DFT results

| Crystal | Space group | Case | Method | Remark | Result | experimental value |
|---|---|---|---|---|---|---|
| CaFCl | F-43m | - | LDA | without LO-TO splitting | top zone-centre optical mode 280 1/cm | - |
| gallium(III) arsenide (GaAs) | - | - | r2SCAN+D3(BJ) | - | mean atomic volume 22.6 Å³ per atom | volume = 22.59 Å³/atom (diffraction) |
| LaIn₂Sn | P4/mmm | +1.5% (110) biaxial strain | PBEsol | - | calculated energy band gap 0.00 eV | - |
| chromium(VI) oxide (CrO₃) | Ama2 | +3% [100] uniaxial strain | r2SCAN | - | calculated minimum direct band gap 2.107 eV | unstrained CrO3 (Ama2): band gap = 2.0 eV |
| 1T-TiSe2 | P-3m1 | +1% biaxial strain in the (0001) plane | LDA | without LO-TO splitting | top zone-centre optical mode 299 1/cm | - |
| InGaAl₄N₆ | P3m1 | +1.5% (0001) biaxial strain | PBEsol | - | a-axis lattice constant 3.233 Å; lattice constant c 15.43 Å; density 4.474 g/cm3; mean nearest-neighbour distance 1.921 Å; minimum first-shell distance around N 1.879 Å; distance from N to its farthest first-shell neighbor 2.069 Å | - |
| ZrZn2 | Fd-3m | on the lattice of TaZn2 | r2SCAN+SOC | - | Fermi-level density of states 1.279 states/eV per atom | - |
| Ta₂TiRuO₈ | P2/m | - | LDA | - | calculated energy band gap 0.00 eV | - |